Simulation summary

| Formula | Case | observed | Method | Walk-off angle along the optimal phase-matching direction at 532 nm [degrees] | Birefringence at 532 nm | Short-wavelength phase-matching limit of the SHG output [nm] |
|---|---|---|---|---|---|---|
| r-boron nitride | wavelength: 532 | BN (hexagonal layered (hBN), P63/mmc): size of the birefringence 0.9 (single crystal, at 250 nm, optically negative, imaging spectroscopic ellipsometry) | crystal optics for second-harmonic generation (r2SCAN's bands, shifted to HSE06's gap) | 20.3 | 0.503 | 228 |